Comparing methods with experiment: band gap

beta-K2Hg3Sn2S8: calculated: PBE0@PBE 2.89 eV; r2SCAN+D3(BJ) 1.60 eV; DFT (PBEsol) 1.27 eV | expt.: 2.5 eV (β, monoclinic)
CsHgSbSe3 (Cmcm): calculated: DFT (r2SCAN) 0.71 eV; r2SCAN+rVV10 0.66 eV; hybrid DFT (HSE06) 0.97 eV | expt.: 1.6 eV (powder, diffuse reflectance)
BN (P-6m2): calculated: GW (G₀W₀@PBE) 5.95 eV; DFT (r2SCAN) 4.90 eV; hybrid DFT (HSE06) 5.67 eV | expt.: 6.04 eV (optical gap, deep-UV cryogenic micro-photoluminescence of the exciton)
CeRu4P12 (Im-3): calculated: DFT (PBE) 0.17 eV; DFT (r2SCAN) 0.41 eV; DFT (LDA) 0.13 eV | expt.: 0.08 eV (filled skutterudite, NMR); 0.09 eV (filled skutterudite, resistivity); 0.2 eV (optical gap, filled skutterudite, optical)
ferroelectric SrBi2Ta2O9: calculated: GW (G₀W₀@r2SCAN) 4.18 eV; hybrid DFT (HSE06) 3.78 eV; DFT (r2SCAN) 2.95 eV | expt.: 3.94 eV (photoconductivity)
Mn2Ga2S5 (P-3m1): calculated: GW (G₀W₀@r2SCAN) 1.59 eV; DFT (r2SCAN) 0.77 eV; DFT (PBE) 0.17 eV | expt.: 1.58 eV (powder, diffuse reflectance)
CaPd2P2 (I4/mmm): calculated: DFT (PBE) 0.00 eV; hybrid DFT (HSE06) 0.00 eV; DFT (PBEsol) 0.00 eV | expt.: 0 eV (ThCr2Si2 type, a metal, no gap)
C40 TaSi2 (P6422): calculated: hybrid DFT (HSE06) 0.00 eV; MS2 0.00 eV; DFT (PBEsol) 0.00 eV | expt.: 0 eV (a metal, no gap)
CsDyZnTe3 (Cmcm): calculated: r2SCAN+U, with Dy³⁺ and U = 5 eV, on the r2SCAN+rVV10 structure 1.56 eV | expt.: 2.12 eV (approximate value)
Li(H2SeO3)(HSeO3) (Pc): calculated: hybrid DFT (HSE06) 6.00 eV; DFT (PBE) 4.29 eV; DFT (PBEsol) 4.33 eV | expt.: 4.9 eV (optical gap, single crystal, 293 K, optical absorption edge)
PbSb2O6-type CaSb2O6 (P-31m): calculated: mBJ 4.65 eV; GW (G₀W₀@PBE) 4.87 eV; DFT (PBE) 2.72 eV | expt.: 3.6 eV (layered structure)
RbFe2As2 (I4/mmm): calculated: DFT (PBEsol) 0.00 eV; DFT (r2SCAN) 0.15 eV; DFT (PBE) 0.00 eV | expt.: 0 eV (a metal, no gap)
alpha-Na2MgPb: calculated: DFT (PBE) 0.00 eV; hybrid DFT (HSE06) 0.00 eV; DFT (LDA) 0.00 eV | expt.: 0 eV (metallic, no gap)
Cs5Cu3I2Cl6 (Cmcm): calculated: r2SCAN+rVV10 2.65 eV; hybrid DFT (HSE06) 3.82 eV | expt.: 3.74 eV (optical gap, orthorhombic, 1D chain structure, single crystal, optical measurement)
UIrPt4 (F-43m): calculated: DFT (r2SCAN) 0.00 eV | expt.: 0 eV (AuBe5 type, a metal, no gap)
SrOs4Sb12 (Im-3): calculated: r2SCAN+D3(BJ) 0.00 eV; DFT (r2SCAN) 0.00 eV; DFT (PBE) 0.00 eV | expt.: 0 eV (filled skutterudite, a metal, no gap)